Compound & Symmetry & System & Functional & Remark & Mean atomic volume [Å³ per atom] & experiment \\
\hline
orthorhombic MnFe5PtCo & Amm2 & at 5 gigapascals & DFT-PBEsol & - & 12 & - \\
orthorhombic Ta2MoO8 & Cmm2 & +2.4% biaxial strain parallel to (100) & DFT-r2SCAN & - & 14 & - \\
trigonal Co2AgCuAl6 & P3m1 & at 6 gigapascals & DFT-r2SCAN & - & 14 & - \\
Mg3BN3 & P4/mmm & +1.5% biaxial strain in the (100) plane & DFT-PBEsol & - & 11 & unstrained Mg3BN3 (P63/mmc): volume = 12.46 Å³/atom (diffraction) \\
monoclinic C15H7Cl2N4O2 & P2_1/c & - & rVV10 & - & 11 & volume = 11.85 Å³/atom (293 K, diffraction) \\
InSb & - & +0.8% biaxial strain parallel to (110) & PET-MAD-S 1.6 (machine-learned potential) & - & 35 & unstrained InSb (F-43m): volume = 34.12 Å³/atom (diffraction) \\
TiIr2 & I41/amd & - & DFT-r2SCAN & - & 15 & - \\
SnGeSeTe & R-3m & R-3m order with 12% unlike pairs & DFT-PBEsol & - & 26 & - \\
cubic ScIrCoSn & F-43m & - & r2SCAN+rVV10 & - & 16 & - \\
monoclinic Ca4HfZr3S12 & Pm & - & MACE-MPA-0 (machine-learned potential) & - & 22 & - \\
Xe & Fmmm & - & PBEsol+D3 & - & 60 & - \\
Ruddlesden-Popper Sr2SnO4 & I4/mmm & - & MACE-MPA-0+D3(BJ) (machine-learned potential) & - & 15 & - \\
SrSi2-type BaSi2 & - & -0.75% biaxial strain parallel to (001) & SevenNet-0 (machine-learned potential) & - & 26 & unstrained BaSi2 (P-3m1): volume = 25.20 Å³/atom (diffraction) \\
cubic ZrCo2In & Fm-3m & - & DFT (LDA) & - & 14 & - \\
orthorhombic InGa3N4 & Pmm2 & - & DFT-PBEsol & - & 12 & - \\
orthorhombic CuSn2Te3 & Immm & - & DFT-r2SCAN & - & 28 & - \\
CsSnBiBr6 & P-31c & - & PET-OMAD-S+D3(BJ) (machine-learned potential) & doubtful: it relaxed to a cell whose proportions differ from the given one's by over 8% & 38 & - \\
Ir4MgZnAl2 & I4/mmm & - & PET-MAD-S 1.6 (machine-learned potential) & - & 14 & - \\
tetragonal Cs2GeBr4 & I4/mmm & - & WC & - & 38 & - \\
C26H8Br2F14N2O4 & P-1 & at 2 GPa & DFT (LDA) & - & 10 & C26H8Br2F14N2O4 (P-1) at ambient pressure: volume = 11.57 Å³/atom (100 K, diffraction) \\
tetragonal LaPd2Al2 & P4/nmm & +1.5% biaxial strain parallel to (001) & optB88-vdW & - & 20 & - \\
SrSnTi2O6 & R3 & at 4 GPa & DFT-r2SCAN & - & 14 & - \\
double perovskite Ba2FeMoO6 & Fm-3m & - & DFT-r2SCAN & - & 13 & volume = 13.13 Å³/atom (diffraction) \\
As2SO2 & P1 & P1 order with 56% unlike pairs & r2SCAN+D3(BJ) & - & 20 & - \\
FeN3O3Br & P63mc & at 1 GPa & rVV10 & - & 16 & - \\
triclinic Au8In2Bi & P-1 & -0.8% biaxial strain parallel to (100) & DFT-PBEsol & - & 20 & - \\
rhombohedral AuTaBr6 & R-3 & at 8 gigapascals & PET-OMAD-S+D3(BJ) (machine-learned potential) & - & 22 & - \\
TiNi3Ge2 & P63/mmc & -1.6% uniaxial strain along [0001] & DFT-PBEsol & - & 12 & - \\
rhombohedral Sr3Bi2Te6 & R-3m & - & MACE-MPA-0+D3(BJ) (machine-learned potential) & - & 35 & - \\
BaAg2CuF8 & I-4 & at 10 GPa & MACE-MPA-0 (machine-learned potential) & - & 13 & - \\
orthorhombic Co4Ni & Immm & +0.8% biaxial strain parallel to (100) & PET-OMat-S (machine-learned potential) & - & 11 & - \\
rhombohedral Cr3MnSe8 & R-3m & -1.5% biaxial strain parallel to (0001) & r2SCAN+rVV10 & - & 21 & - \\